VMoTe₄ (P6̄m2) by rVV10 -> volume 26.7 Å3/atom
ZrHf₃C₄ (I4/mmm) by r2SCAN+SOC -> volume 12.6 Å3/atom
PdFe₃B₂ (Fmm2) by DFT-PBEsol -> volume 9.5 Å3/atom
ZnAgKS₂ (P2/c) by r2SCAN+D4+SOC -> volume 23.8 Å3/atom
CaEu₄Ba (P4/mmm) by DFT-r2SCAN -> volume 47.1 Å3/atom
Ge5SSe2Te2 (I4mm) by DFT-HSE06 -> volume 24.2 Å3/atom
wurtzite GaAs by DFT-PBEsol -> volume 22.6 Å3/atom; vs measured: GaAs (F-43m): volume 22.59 Å³/atom (diffraction)
IrPTe (P2₁3) by DFT-PBEsol -> volume 18.2 Å3/atom
PbCuTi₂ (P4/mmm) by HSE12s -> volume 17.3 Å3/atom
InSc₂Zn (Pmmm) by DFT-HSE06 -> volume 20.5 Å3/atom
AlAgO₂ (P6₃/mmc), ε_[11̄00] = +2.25%, uniaxial by AM05 -> volume 11.1 Å3/atom; vs measured: unstrained AlAgO2 (P63/mmc): volume 11.09 Å³/atom (diffraction)
LaGdO₂ (C2/m) by DFT-r2SCAN -> volume 15.9 Å3/atom
GaAu₂Y₂ (Cmmm) by MACE-MPA-0 (machine-learned potential) -> volume 22.8 Å3/atom
Pd₂Nb₅Hf (Immm), +1% equibiaxial strain in (100) by DFT-r2SCAN -> volume 17.6 Å3/atom
MgCdZn2Se2S2 (C2) by vdW-DF2 -> volume 25.6 Å3/atom
Ir₃Cu (Cmmm) by DFT-r2SCAN -> volume 13.7 Å3/atom
CdAgSbO₄ (I4̄) by DFT-PBEsol (remark: doubtful: two programs disagree under PBEsol) -> volume 17.5 Å3/atom
chalcopyrite ZnGeAs₂, +3.6% equibiaxial strain in (001) by PET-OMAD-S (machine-learned potential) -> volume 23.2 Å3/atom; vs measured: unstrained ZnGeAs2 (I-42d): volume 22.40 Å³/atom (diffraction)
RbLaSTe (R3m) by WC -> volume 34.5 Å3/atom
Ag2HgGeS4 (I-42m), -3% biaxial strain in the (001) plane by DFT-r2SCAN -> volume 22.7 Å3/atom
AgPd₂SrBa (C2) by AM05 -> volume 24.8 Å3/atom
InScRb₂Br₆ (R3̄) by PET-OMAD-S (machine-learned potential) -> volume 35.4 Å3/atom
GaLaSi (Pmmm) by DFT-PBEsol -> volume 21.7 Å3/atom
Hf2V3Pt (R-3m), -1.5% uniaxial strain along [0001] by DFT-HSE06 -> volume 16.1 Å3/atom
NiTiGe (Pnma), -1.5% equibiaxial strain in (001) by HISS (remark: doubtful: the cell isn't fully relaxed) -> volume 13.1 Å3/atom
CsH₂I (Pmmn) by r2SCAN+D3(BJ) -> volume 30.6 Å3/atom
BaLaO (P4/nmm) by DFT-HSE06 -> volume 40.3 Å3/atom
LaNiZnAl (R3m) by HSE12+SOC -> volume 20.1 Å3/atom
MoNbN (Pmn2₁) by DFT-PBEsol -> volume 12.5 Å3/atom
YSc₄N₅ (I4/m) by DFT-r2SCAN -> volume 12.1 Å3/atom
Fe₂Pt₅Ni (I4/mmm), -3.6% equibiaxial strain in (001) by EAM (force field) -> volume 13.0 Å3/atom
MnBa₂TeO₆ (Fm3̄m) by DFT-PBEsol (remark: not the ground state) -> volume 13.6 Å3/atom; vs measured: volume 13.91 Å³/atom (diffraction)